Computed values

GeO2 (I4/m, #87) / r2SCAN shifted to the HSE06 gap / real part of the refractive index at 589 nm with the electric field perpendicular to c 1.79 / refractive index n in the crystallographic c direction at λ = 589 nm 1.86 [experiment: GeO2 (P3221): refractive index = 1.695 (single crystal, at 589 nm, in the basal plane, polarizing microscope); GeO2 (α-quartz type, P3121): refractive index = 1.735 (along c)]
KZnPuCl6 (P-31c) / r2SCAN+rVV10 / magnetic moment per atom 0.6 μ_B/atom
Na2BaPbO4 (I-42m, #121) / r2SCAN / number of electrons in occupied 2p states per O atom 5.1 / centroid of the occupied O 2p PDOS (E_VBM = 0) -0.95 eV
Y2Ni2Cu3 (C2/m, #12) / r2SCAN / CIE 1976 lightness 81 / CIELAB a* 0.00 / color parameter b* 3 / CIE 1976 a,b chroma 3